{"formula": "CeRu2P2", "sg": "I4/mmm, no. 139", "xc": "r2SCAN", "average volume per atom [Å3/atom]": 16.2}
{"formula": "CuP2 (copper diphosphide)", "sg": "P2_1/c, no. 14", "xc": "r2SCAN+rVV10", "average volume per atom [Å3/atom]": 15.8, "experimental value": "volume = 16.14 Å³/atom (diffraction)"}
{"formula": "RbZnP", "sg": "P6_3/mmc, no. 194", "xc": "HSE06", "calculated E_g [eV]": 1.42}
{"formula": "Nd3Si6N11", "sg": "P4bm", "xc": "r2SCAN", "average volume per atom [Å3/atom]": 12.3}
{"formula": "Ca3Sn2O7", "sg": "Amm2, no. 38", "xc": "r2SCAN", "mass per unit volume [g cm⁻³]": 4.94, "ΔE vs. competing phases [meV atom⁻¹]": 52, "E_coh per atom [eV atom⁻¹]": 5.30}
{"formula": "Si3As2H6", "sg": "I-43m", "xc": "a fit to the RPA's screening (on r2SCAN's bands)", "screening parameter [Å⁻¹]": 1.11}
{"formula": "Sc2Ni2SnTe", "sg": "I-42d, no. 122", "xc": "r2SCAN+rVV10", "magnetic moment [Bohr magnetons per atom]": 0.00}
{"formula": "BaMg16Zn15Te32", "sg": "F222, no. 22", "case": "pair: Mg Zn", "xc": "a learned potential, in random cells that it relaxed and DFT didn't", "ordering energy ΔE_ord from a machine-learned interatomic potential, in cells optimised with that potential and not with DFT [meV atom⁻¹]": -1}
{"formula": "beta-GaSe", "sg": "P63/mmc", "xc": "r2SCAN+D4", "mass per unit volume [g cm⁻³]": 5.00, "ΔE vs. competing phases [meV atom⁻¹]": -92, "experimental value": "density = 5.03 g/cm³ (hexagonal)"}
{"formula": "Bi7Cu8Ga(P2Se6)8", "sg": "C2, no. 5", "xc": "HSE06+D3", "calculated E_g [eV]": 1.46}
{"formula": "Ta5WSb2", "sg": "P4/mmm, no. 123", "xc": "r2SCAN", "shear modulus G [GPa]": 84, "Young's modulus [GPa]": 220}
{"formula": "Tl2CuAsO4", "sg": "P2_1, no. 4", "xc": "DD-RSH-CAM with spin-orbit coupling", "calculated E_g [eV]": 3.81}